First-principles data

formula  symmetry  case  functional  remark  result  lab value
rutile VO<sub>2</sub>  -  (001) slab, 7.1 Å film  GGA-PBE  -  mean distance to the nearest neighbour 1.836 Å; distance between the film's outermost nuclei 5.667 Å; shortest distance between two atoms 1.771 Å  -
hexagonal MoHfN<sub>2</sub>  P-6m2, no. 187  -  PET-OMat-S (machine-learned potential)  without LO-TO splitting  top optical phonon 561 cm-1  -
triclinic Sb<sub>4</sub>S<sub>3</sub>Te<sub>3</sub>  P-1, no. 2  neutral antisite S on the Sb sublattice (site 2 of 2), 30-atom cell  LDA  -  mean outward shift of the defect site's first shell of neighbours 0.078 Å; largest shift of a host atom 0.448 Å  -
monoclinic Ni<sub>3</sub>Mg<sub>4</sub>  C2/m, no. 12  -  PET-OMat-S (machine-learned potential)  -  energy of formation -0.06 eV/atom  -
C40 NbSi<sub>2</sub>  -  (0001) slab, 4.4 Å film  r²SCAN  -  density of states within about 0.2 eV of the Fermi level 0.502 states/eV per atom  -
wurtzite MgTe  -  -  GGA-PBE  -  energy of formation -0.88 eV/atom  formation enthalpy -208 kJ/mol (powder, tabulated experimental enthalpy)
HfTiS4  C2/c  sheet, 2 layers  PBE+D3(BJ)  -  electron affinity 5.62 eV  -
TaNbCP  P-6m2  -  SevenNet-l3i5 (machine-learned potential)  -  energy of formation -0.18 eV/atom  -
trigonal AlSb<sub>2</sub>BiTe<sub>5</sub>  P3m1, no. 156  neutral antisite Sb on the Te sublattice (site 4 of 5), 36-atom cell  rev-vdW-DF2  doubtful: the average over energy may be far from the value at the Fermi level itself, and can even change the other way  density of states within about 0.4 eV of the Fermi level 0.303 states/eV per atom  -
Ni2P  P-62m  -  GGA-PBEsol  -  density of states within about 0.4 eV of the Fermi level 0.526 states/eV per atom  -
monoclinic TiHf<sub>3</sub>S<sub>8</sub>  P2/m, no. 10  two-dimensional crystal, 1 layer  r²SCAN+D3(BJ)  -  calculated smallest direct gap 1.092 eV  -
orthorhombic MnOF  Pnma, no. 62  -  rev-vdW-DF2  -  energy of formation -2.05 eV/atom  -
hexagonal Sc<sub>5</sub>Si<sub>3</sub>  P6<sub>3</sub>/mcm, no. 193  neutral vacancy on the Sc sublattice (8-fold site), 32-atom cell, Sc-rich  PET-OMat-S (machine-learned potential)  -  defect formation energy 2.55 eV  -
rhombohedral ZnMnTe<sub>2</sub>  R3m, no. 160  (11-20) slab, 4.3 Å film  GGA-PBE  not the ground state  electron affinity 3.95 eV  -
rhombohedral Pb<sub>2</sub>TeS  R-3m, no. 166  substitutional C impurity at the S site, under -1.5% of biaxial strain in the (0001) plane ({111} on the underlying cubic axes), 1 in 7  GGA-PBEsol  doubtful: it includes the strain energy of another functional's geometry  substitution energy 5.49 eV  -
rhombohedral ZnCuSe<sub>2</sub>  R3m, no. 160  (11-20) slab, 5.8 Å film  GGA-PBEsol  -  density of states within about 0.2 eV of the Fermi level 0.890 states/eV per atom  -
TaSe2  P63/mmc  Bi substituting for Se, 1 in 16  LDA  doubtful: it includes the strain energy of another functional's geometry  substitution energy 1.94 eV  -
monoclinic HgCdTeSe  Pm, no. 6  -  GGA-PBEsol  -  energy of mixing from CdHgTe2 and CdHgSe2 in the P3m1 structure 7.331 meV/atom  -
AgPt3Au2  C2  Li substituting for Pt (site 2 of 3), 16.7% Li  r²SCAN  -  lattice constant a 4.926 Å; lattice constant b 8.525 Å; lattice constant c 4.886 Å; mean distance from the doped site to its 12 nearest neighbours 2.816 Å; change in volume per atom -1.183 %  -
cubic Ga<sub>4</sub>Sb<sub>3</sub>P  P-43m, no. 215  substitutional Se impurity at the Sb site, 16.7% Se  PBEsol+D3  -  density of states within about 0.4 eV of the Fermi level 0.167 states/eV per atom  -
trigonal InLiTe<sub>2</sub>  P3m1, no. 156  -  PET-OMat-S+D3(BJ) (machine-learned potential)  -  volume 31.8 Å³/atom  -
phenacite-type Ge<sub>3</sub>N<sub>4</sub>  -  (0001) slab, 7.7 Å film  LDA  -  electron affinity 5.30 eV  -
monoclinic Bi<sub>4</sub>Se<sub>3</sub>Te<sub>3</sub>  Cm, no. 8  neutral antisite Se on the Bi sublattice (site 1 of 4), 30-atom cell  rVV10  doubtful  net spin moment of the cell 0.333 μB; largest spin moment on one atom 0.084 μB  -
body-centered tetragonal In  -  (100) slab, 10.1 Å film  LDA  doubtful: it includes the strain energy of another functional's geometry  surface energy 0.56 J/m2  In (I4/mmm): mean surface energy 0.674 J/m² (high temperature, near melting point)